Simulation summary

crystal, space group, system, method, remark, calculated smallest direct gap [eV], measured
Sr2PbMoO6, Fm-3m, at a pressure of 4.5 GPa, PBE, -, 0.383, -
K3GaSe3, P21/c, "ε_biax = -4.5% in the (010) plane, all other strains zero", HSE06@PBE, -, 3.296, -
Cu2InAlO4, P2/m, -, PBEsol, -, 1.160, -
MgGeN2, R3m, -, HSE06, -, 1.440, "MgGeN2 (Pna21): band gap 4.28 eV (film, optical transmittance)"
cubic perovskite CsPbF3, -, -1% axial strain in the [111] direction, HSE06@PBE, -, 3.247, -
wolframite-type ScTaO4, -, -, GLLB-SC, -, 6.952, -
LuAl3O6, R3, -, PBE, -, 4.970, -
ordered GaSe0.5S0.5, -, free-standing 2D crystal, LDA (VWN), -, 1.980, -
Sc2InN3, P-3m1, ε_biax = +2% in the (0001) plane, HSEsol, -, 3.427, -
YLu3Ni4Sb4, P-43m, at 12 GPa, HSEsol, -, 0.420, -
Pb2SnO4, I4/mmm, -, HSE06@PBE, -, 3.206, -
Cs3Bi7Se12, Cm, -1% axial strain in the [100] direction, HSE06@PBE, -, 1.032, -
CdI2, -, free-standing 2D crystal, PBEsol, -, 2.648, -
Mg3CdZn2O6, P3m1, at a pressure of 5 GPa, PBEsol, -, 1.707, -
Sb2Se3, Pnma, ε_biax = +0.75% in the (100) plane, PBEsol+D3, -, 0.840, "unstrained Sb2Se3 (orthorhombic, Pnma): smallest direct gap 1.17 eV (298 K)"
Zn2CdSe3, Cmc21, -, r2SCAN, -, 1.567, -
Li3AlAs2Mo2O14, P-1, +1.2% axial strain in the [001] direction, PBE0@PBE, -, 5.458, -
BN, P-6m2, -, HSE06, -, 5.826, "BN (hexagonal (layered), P63/mmc): smallest direct gap 6.42 eV (film, 300 K, photocurrent excitation spectroscopy)"
TiO2, Fm-3m, cell parameters taken from HfO2, rSCAN, -, 1.816, "unstrained TiO2 (anatase, I41/amd): smallest direct gap 3.98 eV (experiment quoted from earlier work)"
rock-salt ScN, Fm-3m, -, revPBE, doubtful: the gap is so narrow that the bands may be crossed or inverted, 0.963, smallest direct gap 2.1 eV (rock-salt)
NaCl-type CaSe, -, -0.75% axial strain in the [110] direction, GW (G0W0 from PBE), -, 4.392, "unstrained CaSe (NaCl type, Fm-3m): smallest direct gap 4.9 eV (single crystal, 2 K, direct gap at X point)"
InGaAsP, R3m, -, HSE06, -, 0.693, -
HfSiO4, P2, -, LDA, -, 4.612, -
Si2N2O, Cmc21, +2% axial strain in the [010] direction, LDA, -, 4.724, -
Sc2InGaO6, R3, -3% axial strain in the [0001] direction, HSE06, -, 4.968, -
Ga2AlP3, Imm2, -, PBEsol, -, 1.917, -
2H delafossite CuInO2, -, -, PBE, -, 0.636, -
MgZnO2, Pm, +2% biaxial strain in the (010) plane, PBE, -, 1.542, "MgZnO2 (alloy, P63mc): band gap 4.5 eV (film)"
ZrSnS3Se, P3m1, -0.75% axial strain in the [1-100] direction, HSE06@PBE, -, 2.186, -
Ruddlesden-Popper Sr2SnO4, I4/mmm, -, SCAN, -, 3.873, "Sr2SnO4 (Cmce): optical gap 4.6 eV (roughly, at an unstated temperature, by optical absorption)"
Cs2LiVS4, Fddd, +1.2% axial strain in the [010] direction, LDA, -, 1.478, -
Pb2TiHfO6, Amm2, -, PBE0, -, 4.101, -